DFT-HSE06 run on Ag2ZnSnSeS3 (Cm) finished: theoretical minimum direct band gap = 1.13 eV
r2SCAN+D4 run on Ta3Te4S2 (C2/m) finished: formation energy per atom = -0.65 eV/atom
DFT-r2SCAN run on intermetallic Rh3Zn2Ga (Cmmm) finished: formation energy per atom = -0.60 eV/atom
DFT-r2SCAN run on erbium indium sulfide Er3InS6 (Pnnm) finished: crystal density = 6.45 g/cm3, energy above the lowest-energy combination of other phases = 23 meV/atom
r2SCAN+rVV10 run on Cu2ZnGeTe4 (I-4) finished: crystal density = 6.01 g/cm3, energy above the lowest-energy combination of other phases = 10 meV/atom, cohesive energy per atom = 3.19 eV/atom [observed: Cu2ZnGeTe4 (stannite, I-42m): density 6.067 g/cm³ (300 K, X-ray)]
DFT-HSE06 run on magnesium tungsten oxide Mg3WO6 (P2_1/c) finished: theoretical minimum direct band gap = 4.78 eV, theoretical Eg (with SOC) = 4.69 eV, crystal density = 5.75 g/cm3, energy above the lowest-energy combination of other phases = 64 meV/atom
DFT-r2SCAN run on ZnAl2SiN4 (I-42m), neutral nitrogen vacancy, nitrogen chemical potential at its upper limit finished: E_form = 5.80 eV
DFT-r2SCAN run on (112)-oriented intermetallic TmNiIn4 surface (Cmcm) (remark: on (112), S next to Ni and Tm, H to Tm) finished: H2S dissociation barrier relative to the adsorbed molecule at the r2SCAN level = 0.30 eV, r2SCAN saddle-point energy for H2S dissociation = -0.673 eV
DFT-r2SCAN run on Ag6(TeO6)(O2) (R-3) finished: formation energy per atom = -0.38 eV/atom
r2SCAN, with faces that a learned potential relaxed and DFT didn't run on barium strontium molybdenum nitride Ba7Sr5Mo4N16 (P2_1) finished: formation energy of a 5 nm nanoparticle from MLIP-relaxed slabs (no DFT relaxation) = -0.975 eV/atom
DFT-HSE06 run on Hg2GeTe4 (I-42m) finished: theoretical energy band gap = 1.15 eV [observed: Hg2GeTe4 (I-4): band gap 0.4 eV (polycrystal, Goldsmid-Sharp estimate from the measured Seebeck maximum)]
r2SCAN+rVV10 run on yttrium cadmium oxide Y3CdO (Pm-3m), (111) facet finished: specific surface energy = 1.36 J/m^2